Calculated properties

## Pb2Si6CGe7 (space group P3m1), at 1.5 GPa
DFT-PBEsol results
volume: 21.4 Å³ per atom

## HfZr3O8 (space group P-4m2)
PW91 results
volume: 11.5 Å³ per atom

## Ba2GeTe3 (space group P-3m1)
DFT-PBEsol results
volume: 36.1 Å³ per atom

## Hf1 O6 Si2 (space group C222, no. 21)
DFT-PBEsol results
volume: 17.0 Å³ per atom

## Heusler Ni₂MgSn
DFT-PBEsol results
volume: 14.1 Å³ per atom
lab value: volume 14.17 Å³/atom (diffraction)

## InAl2P2As (space group Imm2)
PET-OMAD-S (machine-learned potential) results
volume: 22.7 Å³ per atom

## O6 Re1 W1 (space group P4/mmm, no. 123)
DFT-PBEsol results
volume: 13.6 Å³ per atom

## InB2N3 (space group Cm)
RPBE results
volume: 11.3 Å³ per atom

## villiaumite (NaF), at 9 GPa
MACE-MPA-0 (machine-learned potential) results
volume: 11.1 Å³ per atom
lab value: NaF (Fm-3m) at ambient pressure: volume 12.49 Å³/atom (341 K, diffraction)

## Ti2CN (space group P4/mmm)
PET-OMat-S (machine-learned potential) results
volume: 9.9 Å³ per atom

## ordered Si₀.₁₂₅Ge₀.₈₇₅ (space group Pmm2, no. 25)
DFT-PBE results
volume: 23.5 Å³ per atom

## rock-salt NaBr (space group Fm3̄m, no. 225)
DFT-r2SCAN results
volume: 26.1 Å³ per atom
lab value: volume 26.64 Å³/atom (diffraction)

## Bi1 Hf1 Na1 O6 Ti1 (space group F4̄3m, no. 216)
DFT-r2SCAN results
volume: 12.5 Å³ per atom

## WC-type VN (space group P-6m2)
AM05 results
volume: 8.4 Å³ per atom
lab value: VN (Fm-3m): volume 8.77 Å³/atom (diffraction)

## B1 Ni15 Ti5 (space group P4/mmm, no. 123)
DFT-PBE results
volume: 11.6 Å³ per atom

## Au3 C1 Fe2 (space group P4₃32, no. 212)
DFT-PBE results
volume: 14.4 Å³ per atom